compound & symmetry & case & method & remark & result & experiment \\
\hline
BaIn4Sb2 & C2/m & +2.25% shear strain between [001] and [010] & PET-OMAD-S (machine-learned potential) & - & strain energy per atom 0.774 meV atom⁻¹; shear component of the stress tensor 0.375 GPa & - \\
SrZnS$_{2}$O$_{8}$ & P$\bar{3}$, #147 & - & TASK & doubtful & direction-averaged hole mass m$_{h}$ (harmonic mean) 2.055 m0 & - \\
Pt$_{4}$NiCu$_{5}$ & P4/mmm, #123 & biaxial ε$_{∥}$ = +2%, (001) plane & LDA & doubtful & density of states within about 0.2 eV of the Fermi energy 1.132 states/eV per atom; DOS spin polarization near E$_{F}$ -15.01 %; maximum site-projected spin moment 0.209 μ_B & - \\
VCr$_{7}$ & I4/mmm, #139 & 4 GPa & r2SCAN+rVV10 & - & density of states within about 0.2 eV of the Fermi energy 0.530 states/eV per atom & - \\
SrAt2 & P-3m1 & - & MVS & - & computed direct band gap 4.631 eV & - \\
HfPdCoGa & F$\bar{4}$3m, #216 & - & RPA@PBEsol & doubtful: it includes the strain energy of another functional's geometry & formation energy from the elements -0.54 eV/atom & - \\
CsAuHgS2 & Cmme & - & MGGAC & - & computed direct band gap 2.401 eV & - \\
MgAl2Se4 & Ima2 & C2 order & B1WC & - & computed E$_{g}$ 2.48 eV & - \\
Sr$_{3}$IrO$_{6}$ & Fm$\bar{3}$m, #225 & using the Ba$_{3}$IrO$_{6}$ cell parameters & r2SCAN & - & maximum site-projected spin moment 1.689 μ_B & - \\
UMn$_{2}$ & Cmcm, #63 & - & LDA & - & average volume per atom 13.3 Å3/atom & UMn2 (Fd-3m): volume = 15.36 Å³/atom (diffraction) \\
Ni8Zn & I4/mmm & +2% uniaxial strain along [110] & PBEsol+DMFT & - & long-time d-shell moment in the paramagnet (maximum over sites) 0.279 μ_B; max. instantaneous d moment 1.024 μ_B; m*/m$_{band}$ 2.159 & - \\
L12 Fe3Pt & Pm-3m & -0.5% biaxial strain in the (111) plane & r2SCAN & doubtful: the average over energy may be far from the value at the Fermi level itself, and can even change the other way & density of states within about 0.2 eV of the Fermi energy 0.930 states/eV per atom & - \\
Ta$_{6}$V$_{2}$Pd & Immm, #71 & - & HSE06 & - & formation energy from the elements -0.12 eV/atom & - \\
InScN$_{2}$ & P$\bar{6}$m2, #187 & - & AM05 & doubtful: it includes the strain energy of another functional's geometry & configurational energy relative to the ordered P$\bar{3}$m1 structure containing 50% unlike pairs 33.41 meV atom⁻¹ & - \\
Kr (krypton) & Fm$\bar{3}$m, #225 & 4 GPa & GLLB-SC & - & computed direct band gap 11.91 eV & Kr (solid, Fm-3m) at ambient pressure: band gap = 11.6 eV (single crystal) \\
Cr2FeN & P63/mmc & - & PET-OMat-S (machine-learned potential) & - & average volume per atom 10.0 Å3/atom & - \\
ZnV$_{2}$O$_{4}$ & R3m, #160 & non-spin-polarized & PBEsol & - & density of states within about 0.4 eV of the Fermi energy 0.564 states/eV per atom; ΔE with respect to the FM-initialized state -76.06 meV per V atom & - \\
LaInS$_{2}$ & R$\bar{3}$m, #166 & biaxial ε$_{∥}$ = -3%, (0001) plane & evGW0@r2SCAN & - & computed E$_{g}$ 2.28 eV & - \\
V$_{2}$CrRh$_{9}$ & P4/mmm, #123 & - & PBEsol & - & elastic constant C$_{13}$ 194.3 GPa; elastic constant C$_{33}$ 455.3 GPa; elastic constant C$_{44}$ 218.1 GPa; maximum site-projected spin moment 1.668 μ_B; Poisson's ratio (Hill) 0.239; v$_{L}$ (polycrystal) 6.760 km s⁻¹ & - \\
Sc$_{2}$AuGa$_{3}$ & P3m1, #156 & shear strain of +1.8% between the [0001] and [11$\bar{2}$0] directions & PBEsol & - & density of states within about 0.2 eV of the Fermi energy 0.287 states/eV per atom; strain energy per atom 1.231 meV atom⁻¹; shear component of the stress tensor 1.216 GPa & - \\
SrMnP & P4/nmm & - & r2SCAN & doubtful & orbital magnetic moment of the most magnetic element 0.020 μ_B & - \\
Mg$_{2}$CdZnS$_{4}$ & Cm, #8 & atomic ordering with Cm symmetry & HSE06 & - & average volume per atom 22.6 Å3/atom & - \\
ScAg$_{2}$O$_{4}$ & I4$_{1}$/a, #88 & - & MACE-MPA-0 (machine-learned potential) & - & wavenumber of the lowest-lying optical phonon at the Brillouin zone centre (negative if imaginary) 120.6 1/cm & - \\
LaYFe$_{2}$CSi$_{2}$ & Cm, #8 & uniaxially strained by -1.2% along [010] & r2SCAN+SOC & - & density of states within about 0.2 eV of the Fermi energy 0.415 states/eV per atom & - \\
Pt2NiPdS8 & P-1 & - & rVV10 & - & average volume per atom 18.2 Å3/atom & - \\
HfTaCr$_{2}$C$_{4}$ & R$\bar{3}$m, #166 & - & PBEsol & - & formation energy from the elements -0.31 eV/atom & - \\
MoSe$_{3}$ (molybdenum triselenide) & P2$_{1}$/c, #14 & - & PET-MAD-S 1.6 (machine-learned potential) & - & average volume per atom 22.6 Å3/atom & - \\
L12 Pt$_{3}$Ge & - & - & r2SCAN & - & density of states within about 0.2 eV of the Fermi energy 0.354 states/eV per atom; Fermi-surface average of v$_{F}$ 3.410 10⁵ m/s; Voigt–Reuss–Hill shear modulus 52.59 GPa; polycrystalline Young's modulus (Hill) 146.6 GPa; elastic constant C$_{11}$ 287.4 GPa; elastic constant C$_{12}$ 199.8 GPa & - \\
Au$_{2}$In & Pnma, #62 & - & r2SCAN & - & density ρ 14.37 g/cm3; mean distance to the closest neighbouring atom 2.818 Å; a 5.711 Å; unit-cell parameter b 4.436 Å; cell length c 9.281 Å; average distance from the Au site to its 12 nearest neighbors 3.053 Å & - \\
AgAl$_{3}$Bi$_{2}$Se$_{2}$ & P$\bar{4}$m2, #115 & 2 GPa & r2SCAN & - & computed E$_{g}$ 0.22 eV & - \\
In$_{4}$BPAs$_{4}$ & Imm2, #44 & - & PBEsol & - & average volume per atom 24.1 Å3/atom & - \\
BaK2GeSSe3 & P1 & - & PBEsol & - & formation energy from the elements -1.16 eV/atom & - \\